Computed values

Formula & Space group & System & Theory & Remark & Electron effective mass m* [m0] & experiment \\
\hline
monoclinic C$_6$Cl$_4$S$_4$ & #14 & uniaxial strain ∥ [001]: +1.2% & r²SCAN+D3(BJ) & - & 1.41 & - \\
monoclinic Mg$_4$CdZnS$_6$ & #10 & at a pressure of 8 GPa & r²SCAN+D4 & - & 0.33 & - \\
orthorhombic Cd$_2$SbPO$_6$ & #63 & same cell size and shape as Mg$_2$SbPO$_6$ & r2SCAN & - & 0.72 & - \\
LuOH & F-43m & - & HSEsol & - & 0.55 & - \\
triclinic C$_{18}$H$_{12}$N$_4$ & #2 & at a pressure of 0.5 GPa & SCC-DFTB+LJ (tight binding) & doubtful & 4.98 & - \\
ZnO & R3m & -2% biaxial strain in the (10-10) plane & PBEsol+D3 & - & 0.15 & unstrained ZnO (P63mc): electron mass = 0.3 m_e \\
triclinic C$_{20}$H$_{16}$Br$_2$ & #2 & (001) in-plane biaxial strain of +1.5%, no out-of-plane cell relaxation & r²SCAN+D3(BJ) & doubtful & 1.61 & - \\
TlGaF6 & R-3 & -1.5% biaxial strain in the (0001) plane & GLLB-SC & - & 0.69 & - \\
rhombohedral Ba$_2$La$_2$ZnW$_2$O$_{12}$ & #148 & - & OFR2 & - & 2.21 & - \\
orthorhombic Cd$_2$BiPO$_6$ & #36 & - & r2SCAN & - & 1.10 & - \\
tetragonal CsNa$_2$SbSe$_4$ & #121 & +1.6% [100] uniaxial strain, lateral dimensions fixed & r2SCAN & - & 0.83 & - \\
tetragonal carbon ditelluride & #136 & - & vdW-DF-cx & - & 0.53 & - \\
KZn2BO3F2 & R32 & - & PBEsol & - & 0.55 & - \\
rhombohedral bismuth oxyfluoride & #166 & sheared by +4.5% between the [1$\bar{1}$00] and [0001] axes & HSE06+D3 & - & 0.53 & - \\
rhombohedral CdAt$_2$ & #166 & - & r²SCAN+rVV10 & - & 0.14 & - \\
PbI2 & - & sheet, +1% biaxial strain in its plane & WC & - & 0.26 & - \\